Calculated properties

Crystal	Symmetry	System	Functional	Remark	Result	expt.
tetragonal B1 Cl1 Li4 N2	P4/mmm	-	r²SCAN	-	high-frequency dielectric constant ε∞ 2.84; minimum optical vibrational frequency 122 cm⁻¹; highest zone-centre vibrational frequency including the LO shift 1810 cm⁻¹; reciprocal effective permittivity for polarons (1/ε∞ − 1/ε0) 0.188	-
tetragonal K1 Se1 Te1	I-42d	-	r²SCAN	-	volume per atom 36.5 Å³ per atom	-
rhombohedral Cd1 K2 P2 Rb2	R-3m	element: K	r2SCAN+rVV10, harmonic	-	lowest zone-centre optical mode frequency calculated with r2SCAN (negative if imaginary) 41 cm⁻¹; max. phonon frequency at q = 0 (r2SCAN, without NAC) 350 cm⁻¹; lowest r2SCAN phonon frequency at zone-boundary points q = G/2 (negative if imaginary) 22 cm⁻¹; r²SCAN minimum phonon frequency (negative if imaginary, otherwise set to 0) 0 cm⁻¹; highest lattice vibrational frequency from the r2SCAN meta-GGA 377 cm⁻¹; average phonon frequency (r2SCAN) 115 cm⁻¹	-
cubic Li1 Pd1 Tl2	Fm-3m	-	r²SCAN	-	formation energy from the elements -0.26 eV per atom	-
orthorhombic C4 N4 Pt1 Zn1	Cccm	-	r²SCAN	-	theoretical direct band gap 2.88 eV	-
tetragonal Al1 Cu1 Hg2 Te4	I-42m	-	HSE	-	theoretical bandgap 0.96 eV	-
tetragonal Hg1 Sr2	I4/mmm	-	phonons alone in r2SCAN, at 300 K	-	electronic mean free path ℓ at T = 300 K calculated with r²SCAN 10.2 nm	-
hexagonal P1 Ti1	P6_3/mmc	-	r²SCAN	-	volume per atom 15.5 Å³ per atom	-
tetragonal B2 Co2 U1	I4/mmm	-	r²SCAN	-	magnetization M 0.00 Bohr magnetons per atom	-
half-Heusler ZrRuTe	-	-	r²SCAN	-	high-frequency dielectric constant ε∞ 15.70; minimum optical vibrational frequency 181 cm⁻¹; highest zone-centre vibrational frequency including the LO shift 267 cm⁻¹; maximum principal refractive index n_max 3.96; mean Born dynamical charge on Ru -6.07 e	-
orthorhombic Cr1 I1 Se1	Pmmn	double counting: following, kelvin: 600	PBEsol+DMFT at 600 K	-	minimum of the magnetic-ion character at the VBM and at the CBM (DMFT, 0 if gapless or if the gap is set by a wide band) 45 %	-
Na2PdAs2	Cmcm	-	r2SCAN, of the electrons alone, at long wavelengths	-	birefringence δ 0.938; refraction index 3.641	-
Zn3SiAs2Se2	P-4m2	-	HSE	-	theoretical direct band gap 1.27 eV; density 4.93 g cm⁻³; ΔE vs. competing phases 33 meV/atom	-
Ba2ZnTeO6	R-3m	-	r2SCAN+rVV10	-	formation energy from the elements -2.29 eV per atom	-
NaMgCd3P3	Cm	-	r²SCAN	-	formation energy from the elements -0.37 eV per atom	-
cubic Cu1 Ir1 Mg1 Sn1	F-43m	-	r2SCAN+rVV10	-	volume per atom 15.7 Å³ per atom	-
ilmenite-type LiTaO3	R-3	-	PBE0	-	volume per atom 11.2 Å³ per atom	LiTaO3 (R3c): volume 10.57 Å³/atom (293 K, diffraction)
Tl2In2SeS3	P-3m1	-	r2SCAN+rVV10	-	formation energy from the elements -0.69 eV per atom	-
trigonal Cl6 Li2 Te1	P-31m	-	r2SCAN+rVV10	-	minimum optical vibrational frequency 85 cm⁻¹; lowest IR-active phonon frequency 109 cm⁻¹; spectral width with ε′ < 0 between 30 and 330 cm⁻¹ 152 cm⁻¹	-
shandite-type Pd3Pb2S2	-	-	r2SCAN+rVV10, for the best-conducting or the mean polarisation	above a zero of ε1 at 0.38 eV that is too damped to count	lowest plasmon energy (best-conducting or mean polarization) 15.03 eV	-
Sc2ON	Fd-3m	-	r²SCAN	-	density 4.46 g cm⁻³; ΔE vs. competing phases -7 meV/atom; cohesive energy (E_coh) 6.69 eV per atom; density of states at the Fermi energy 0.28 per eV per atom	-
hexagonal O6 Sc1 Ta3	P6_322	-	r²SCAN	-	magnetization M 0.00 Bohr magnetons per atom	-
orthorhombic N3 Na1 Ti2	Cmcm	-	r²SCAN	-	DOS effective mass of electrons mde 0.51 m_0; smallest principal value of the conduction-band effective mass tensor 0.09 m_0; maximum directional electron effective mass 7.52 m_0; splitting between the lowest and next conduction bands at the conduction band minimum 1.57 eV; hole density-of-states effective mass 0.48 m_0; minimum eigenvalue of the hole effective-mass tensor 0.09 m_0	-
orthorhombic Br1 La1 Se1	Pnma	temperature: 300	Boltzmann equation in PBEsol	-	average lattice thermal conductivity at 300 K from the Boltzmann transport equation (PBEsol) 0.58 W/mK	-